First-principles data

Q: What does TPSS give for YCaSi2 (space group Amm2)?
A: The volume is 22.4 Å³ per atom.

Task: estimate the DFT-LDA result for AgYLaNa (space group P4mm).
Answer: volume 26.9 Å³ per atom

Q: What does GGA-PBEsol give for ZrSrO2Se (space group P4mm)?
A: The volume is 19.1 Å³ per atom.

Q: What does rVV10 give for Zr3S2Se4 (space group P-3m1) (-1% biaxial strain in the (0001) plane)?
A: The volume is 24.8 Å³ per atom.

When Ba5Ta4O15 (P-3m1) is measured, the volume is 14.29 Å³/atom (298 K, diffraction).
Q: What does PET-OMat-S (machine-learned potential) give for Ba5Ta4O15 (space group P-3m1)?
A: The volume is 14.9 Å³ per atom.

Task: estimate the SOGGA result for Ge2Sn2S3Se (space group Pm).
Answer: volume 21.6 Å³ per atom

Q: What does GGA-PBEsol give for Mn2CaSi2N (space group I4/mmm) (remark: not the ground state)?
A: The volume is 13.8 Å³ per atom.

Task: estimate the HSE result for ZnFr2F5 (space group P4/mmm) (+1% uniaxial deformation along [110]).
Answer: volume 23.3 Å³ per atom

Q: What does HSE give for Zn2BeSTe2 (space group P63mc) (-1.5% (11-20) biaxial strain)?
A: The volume is 23.2 Å³ per atom.

Task: estimate the PET-OMat-S (machine-learned potential) result for Ca4Cu4SbAs3 (space group I4mm) (at 10 GPa).
Answer: volume 18.2 Å³ per atom

In the lab, LiBiF4 (I41/a) shows a volume of 13.25 Å³/atom (diffraction).
Task: estimate the GGA-PBEsol result for LiBiF4 (space group I41/amd).
Answer: volume 13.3 Å³ per atom

Task: estimate the PET-MAD-S 1.6 (machine-learned potential) result for AlCuPdRh (space group F-43m) (12 GPa).
Answer: volume 12.4 Å³ per atom

Q: What does MEAM (force field) give for NiV5 (space group Cmmm) (6 GPa)?
A: The volume is 12.8 Å³ per atom.

Task: estimate the rVV10 result for TiZrHfS6 (space group P3m1) (+0.75% uniaxial deformation along [11-20]).
Answer: volume 21.9 Å³ per atom

Q: What does GGA-PBEsol give for SrMg2Cu2 (space group I4/mmm)?
A: The volume is 21.5 Å³ per atom.

Q: What does SevenNet-l3i5 (machine-learned potential) give for Al3Cu2Pd (space group P4/mmm)?
A: The volume is 13.7 Å³ per atom.

Experimentally, TlKCl4 (I41/a) has a volume of 30.33 Å³/atom (diffraction).
Task: estimate the r²SCAN result for TlKCl4 (space group I41/a).
Answer: volume 30.8 Å³ per atom

Q: What does r2SCAN-L give for ScNiRhSi2 (space group I-4m2)?
A: The volume is 14.6 Å³ per atom.

Task: estimate the GGA-PBEsol result for Hf3SnO8 (space group I-42m).
Answer: volume 11.1 Å³ per atom

Q: What does GGA-PBEsol give for AgNiTi4 (space group P4/mmm)?
A: The volume is 15.4 Å³ per atom.

Task: estimate the r2SCAN+D4 result for Mg2CdZnO4 (space group R3m).
Answer: volume 10.2 Å³ per atom

Task: estimate the PET-OMAD-S (machine-learned potential) result for PbSi7C8 (space group F-43m).
Answer: volume 11.2 Å³ per atom

Task: estimate the MS-PBEl result for WPb2CaO6 (space group C2/m).
Answer: volume 14.7 Å³ per atom

In experiments on unstrained Ta2O5 (Pmmm), the volume is 12.73 Å³/atom (diffraction).
Q: What does r2SCAN+rVV10 give for tantalum(V) oxide (space group Cmmm) (+1.2% (100) biaxial strain)?
A: The volume is 13.9 Å³ per atom.

Task: estimate the PET-OMAD-S (machine-learned potential) result for SnGeSi (space group P-3m1).
Answer: volume 25.4 Å³ per atom

Task: estimate the HSE03 result for V4Pd (space group Fmmm).
Answer: volume 13.4 Å³ per atom

Task: estimate the r2SCAN+SOC result for Ta4Nb4NiPd3 (space group I4mm) (at 3 GPa).
Answer: volume 16.3 Å³ per atom

Q: What does DFT-LDA give for RhNi (space group P4/mmm)?
A: The volume is 11.7 Å³ per atom.

Q: What does r²SCAN give for ordered Sc0.5Ga0.5N (space group P3m1) (-1.5% uniaxial deformation along [1-100])?
A: The volume is 12.9 Å³ per atom.

Q: What does LDA+U give for CuGd3O6 (space group P-1)?
A: The volume is 12.8 Å³ per atom.

Task: estimate the PET-OMat-S (machine-learned potential) result for Cu2ZnSnSeTe3 (space group Cm) (+3% biaxial strain in the (001) plane).
Answer: volume 28.6 Å³ per atom

Task: estimate the r²SCAN result for Ba6AlGaO10 (space group I-42m).
Answer: volume 17.1 Å³ per atom